When In4GaNSb4 (#8) is calculated with DFT (r2SCAN), the ρ is 5.920 g/cm³, the mean nearest-neighbour distance is 2.506 Å, the unit cell dimension a is 14.34 Å, the b is 4.369 Å, the cell length c is 10.63 Å and the conventional unit cell angle β is 119.8 deg.
We ran revPBE on Ir2Au2Ga3Si3 (#6) and found that its D(E) averaged from about 0.2 eV below to about 0.2 eV above EF is 0.238 states/eV per atom.
When ordered Pb3WO5Br1.5Cl0.5 (#38) (+1% uniaxial strain along [001]) is calculated with PET-OMat-S (machine-learned potential), the total energy per atom referenced to zero strain is 0.186 meV per atom and the uniaxial stress σ (positive in tension) is 0.297 GPa.
When Cd2PbZnO4 (#38) (at 6 GPa) is calculated with DFT-LDA, the average volume per atom is 13 Å^3/atom.
We ran DFT (PBEsol) on ordered Hf0.25Zr0.25Ti0.5GeSi (#5) (-2.4% uniaxial strain along [100]) and found that its unit cell dimension a is 8.628 Å, its b is 8.572 Å, its cell length c is 5.039 Å, its ρ is 6.847 g/cm³, its mean nearest-neighbour distance is 2.586 Å and its minimum first-shell coordination distance d_min of Hf is 2.602 Å.
We ran DFT (PBE) on HfW3C2 (#194) and found that its D(E) averaged from about 0.4 eV below to about 0.4 eV above EF is 0.718 states/eV per atom.
We ran GLLB-SC on Ba2ZrPbO6 (#123) (+2% uniaxial strain along [110]) and found that its theoretical band-gap energy is 1.5 eV.
When Hg5Al3 (#5) is calculated with DFT (r2SCAN) (remark: doubtful), the D(E) averaged from about 0.2 eV below to about 0.2 eV above EF is 0.304 states/eV per atom.
We ran PBE+U on CdCaF4 (#65) (remark: doubtful) and found that its mh* (harmonic average over directions) is 2.574 m_0.
When CuCr2S4 (#10) is calculated with DFT (PBE), the ρ is 4.223 g/cm³, the mean nearest-neighbour distance is 2.389 Å, the unit cell dimension a is 5.677 Å, the b is 3.468 Å, the cell length c is 5.914 Å and the conventional unit cell angle β is 92.63 deg.
We ran PBE0@PBE on Zn2SO4 (P2/c) (+0.75% biaxial strain in the (001) plane) and found that its theoretical band-gap energy is 4.3 eV.
We ran r2SCAN+D3(BJ) on ZrPtS2Se2 (#164) (+4.5% shear strain between [1-100] and [11-20]) and found that its D(E) averaged from about 0.4 eV below to about 0.4 eV above EF is 0.110 states/eV per atom.
When GaN (#225) (on the lattice of ScN) is calculated with DFT (PBEsol), the VRH shear modulus G is 63.44 GPa, the E_Hill is 153.3 GPa, the C11 is 103.9 GPa, the C12 is 79.46 GPa, the C44 is 157.8 GPa and the Poisson's ratio from the Hill-averaged bulk and shear moduli is 0.208. When GaN (P63mc) is measured, the Poisson's ratio is 0.23 (biaxial strain, survey of literature data, x-ray lattice strain). When unstrained GaN (P63mc) is measured, the shear modulus is 118 GPa and the Young's modulus is 323 GPa (single crystal, 298 K).
When Dy3Ru4Ni3Ga4 (#71) is calculated with DFT (PBE), the average volume per atom is 17 Å^3/atom.
When ordered Si0.5Ge0.25Sn0.25 (#156) (at 1 GPa) is calculated with DFT (PBE), the average volume per atom is 24 Å^3/atom.
When SiSn (Imm2) (+2.4% biaxial strain in the (001) plane, other dimensions held) is calculated with DFT (PBEsol), the mean nearest-neighbour distance is 2.580 Å, the minimum first-shell coordination distance d_min of Sn is 2.628 Å and the d_max from Sn to its first coordination shell is 2.796 Å.
We ran DFT (PBEsol) on Sr2NbTiO6 (#123) (-0.5% biaxial strain in the (001) plane) and found that its unit cell dimension a is 5.563 Å, its cell length c is 3.981 Å, its ρ is 5.554 g/cm³, its mean nearest-neighbour distance is 2.130 Å, its minimum first-shell coordination distance d_min of Nb is 1.979 Å and its d_max from Nb to its first coordination shell is 1.990 Å.
When SnTaSe2Te2 (#8) is calculated with DFT (PBE), the theoretical band-gap energy is 0.0 eV.
We ran MACE-MPA-0 (machine-learned potential) on CaCNi3 (#221) and found that its vL (polycrystal) is 5.738 km/s, its transverse sound velocity vt of the polycrystalline aggregate is 2.575 km/s and its Debye temperature (elastic) is 373.9 K.
When CeRhCd2In3 (P-4m2) is calculated with PET-OMat-S (machine-learned potential), the average volume per atom is 24 Å^3/atom.
We ran PBE+rVV10L on Mn3Ge (#221) (remark: doubtful: it includes the strain energy of another functional's geometry) and found that its E_form is -0.1 eV per atom.
We ran PET-OMAD-S (machine-learned potential) on Ru5Pt3 (#25) (+2% uniaxial strain along [100]) and found that its total energy per atom referenced to zero strain is 6.115 meV per atom and its uniaxial stress σ (positive in tension) is 6.732 GPa.
When 2H-SiC is calculated with LAK (remark: doubtful: it includes the strain energy of another functional's geometry), the total energy with respect to the R3m structure is 3.32 meV per atom.
We ran HSE06@PBE on ordered Cd0.5Zn0.5S0.5Se0.5 (#156) (+2% biaxial strain in the (0001) plane, other dimensions held) and found that its theoretical band-gap energy is 1.9 eV. Measurements on Cd0.5Zn0.5S0.5Se0.5 (wurtzite, P63mc) find a band gap of 2.45 eV (film, 300 K, optical transmission).
When B2Te5 (#87) is calculated with PET-OMat-S (machine-learned potential), the E_form is 0.2 eV per atom.
We ran revPBE on Pb2TiNbO6 (Amm2) (remark: doubtful: it includes the strain energy of another functional's geometry) and found that its E_form is -2.1 eV per atom.
We ran MACE-MPA-0 (machine-learned potential) on SrCdSnH2 (#156) and found that its bulk modulus B0 is 42 GPa.
When TaSnS2Se2 (#12) (on the lattice of TaPtS2Se2) is calculated with PBE+D3(BJ), the theoretical band-gap energy is 0.0 eV.
We ran MACE-MPA-0 (machine-learned potential) on Al2NbRu3 (#123) and found that its VRH shear modulus G is 117.1 GPa, its E_Hill is 297.4 GPa, its C11 is 388.7 GPa, its C12 is 133.8 GPa, its C13 is 126.6 GPa and its C33 is 389.9 GPa.
When Cu3O4 (Fd-3m) (on the lattice of Co3O4) is calculated with AM05, the theoretical band-gap energy is 0.0 eV.
When BaCdFeH6 (#216) is calculated with LAK, the theoretical band-gap energy is 1.9 eV.
We ran DFT-LDA on Na3VO4 (#121) and found that its average volume per atom is 14 Å^3/atom.